First-principles data

Crystal & Space group & experiment & Theory & Remark & net spin moment [μ_B/atom] \\
\hline
orthorhombic Co$_2$Si & - & - & vdW-DF2 & - & 0.3 \\
orthorhombic perovskite TbFeO$_3$ & - & - & r²SCAN+U & in its own antiferromagnetic order; 4f moments left out & 0.0 \\
TiAl3-type VPt$_3$ & - & saturation moment per atom = 0.025 μB (4.2 K, high-field magnetization to 150 kOe) & B3LYP & - & 0.3 \\
Ba1 Fe2 Se3 & Pnma, orthorhombic & - & r²SCANh & in its own antiferromagnetic order & 0.0 \\
ilmenite NiTiO$_3$ & R$\bar{3}$, rhombohedral & saturation moment per atom = 0.446 μB (in a saturating field, 1.5 K, pulsed-field magnetisation) & PBEsol & in its own antiferromagnetic order & 0.0 \\
Heusler Co$_2$FeGa & - & saturation moment per atom = 1.29 μB (at 4.2 or 5 K) & r2SCAN & - & 1.3 \\
Cs1 Gd1 Te3 Zn1 & Cmcm, orthorhombic & - & PBE0 & in its own antiferromagnetic order & 0.0 \\
γ-Ni$_{31}$Si$_{12}$ & - & - & B3LYP & - & 0.0 \\